platinum pernitride (Pa-3, no. 205) (+2.4% equibiaxial strain in (001), other strain components zero) was studied in r²SCAN (remark: without LO-TO splitting), where its maximum zone-center phonon frequency (no LO-TO splitting) equals 863 cm-1. When unstrained PtN2 (Pa-3) is measured, the highest zone-centre phonon is 891 cm⁻¹ (Raman).
Cd2Hg2ZnSe5 (Cm, no. 8) (cell parameters taken from Cd2Hg2ZnS5) was studied in r²SCAN (remark: without LO-TO splitting), where its maximum zone-center phonon frequency (no LO-TO splitting) equals 261 cm-1.
Within HSE06, rhombohedral bismuth (R-3m, no. 166) (+1.5% [1-100] uniaxial strain) (remark: without LO-TO splitting) is found to have a maximum zone-center phonon frequency (no LO-TO splitting) of 115 cm-1. As measured, unstrained Bi (rhombohedral (A7), R-3m) has a highest zone-centre phonon of 98 cm⁻¹ (Raman).
ZrAgIn (F-43m, no. 216) was studied in LDA (remark: without LO-TO splitting), where its maximum zone-center phonon frequency (no LO-TO splitting) equals 196 cm-1.